Calculated properties

With DFT (r2SCAN), we obtain for monoclinic CaTi(PO4)2 [C2/c, #15] a shear modulus G of 52.3 GPa, a Young's modulus E of 129 GPa, a Poisson's ratio ν of 0.23, a ρ of 3.17 g/cm^3, an inverse volume compressibility of 72.5 GPa and a universal anisotropy of 0.83.
With DFT (r2SCAN), we obtain for hexagonal SrTiSi3O9 [P-6c2, #188] a shear modulus G of 60.8 GPa, a Young's modulus E of 156 GPa, a Poisson's ratio ν of 0.29, a ρ of 3.35 g/cm^3, an inverse volume compressibility of 120 GPa and a universal anisotropy of 0.06.
With DFT (r2SCAN), we obtain for monoclinic KBaB5O9 [P2_1/c, #14] a shear modulus G of 22.5 GPa, a Young's modulus E of 55.8 GPa, a Poisson's ratio ν of 0.24, a ρ of 3.09 g/cm^3, an inverse volume compressibility of 29.5 GPa and a universal anisotropy of 2.3.
With r2SCAN+rVV10, we obtain for monoclinic C4H3KN2O4 [C2/c, #15] a shear modulus G of 6.4 GPa, a Young's modulus E of 17.1 GPa, a Poisson's ratio ν of 0.34, a ρ of 1.95 g/cm^3, an inverse volume compressibility of 15.5 GPa and a universal anisotropy of 7.2.
With r2SCAN+rVV10, we obtain for rhombohedral GaTe [R3m, #160] a shear modulus G of 17.3 GPa, a Young's modulus E of 42.4 GPa, a Poisson's ratio ν of 0.23, a ρ of 5.40 g/cm^3, an inverse volume compressibility of 22.3 GPa and a universal anisotropy of 2.3. Measurements on GaTe (C2/m) find a bulk modulus of 36.1 GPa (high-pressure diffraction). Measurements on GaTe (monoclinic, C2/m) find a density of 5.44 g/cm³.
Calculations on Rh2VGe [I4/mmm] with DFT (r2SCAN) yield a shear modulus G of 89.9 GPa, a Young's modulus E of 238 GPa, a Poisson's ratio ν of 0.32, a ρ of 10 g/cm^3, an inverse volume compressibility of 225 GPa and a universal anisotropy of 0.56.
With DFT (r2SCAN), we obtain for tetragonal ScNiIrSi3 [I4/mmm, #139] a shear modulus G of 95.7 GPa, a Young's modulus E of 241 GPa, a Poisson's ratio ν of 0.26, a ρ of 7.02 g/cm^3, an inverse volume compressibility of 168 GPa and a universal anisotropy of 0.06.
With DFT (r2SCAN), we obtain for TaNb2Au2 [I4/mmm] a shear modulus G of 66.2 GPa, a Young's modulus E of 178 GPa, a Poisson's ratio ν of 0.35, a ρ of 14.3 g/cm^3, an inverse volume compressibility of 194 GPa and a universal anisotropy of 0.53.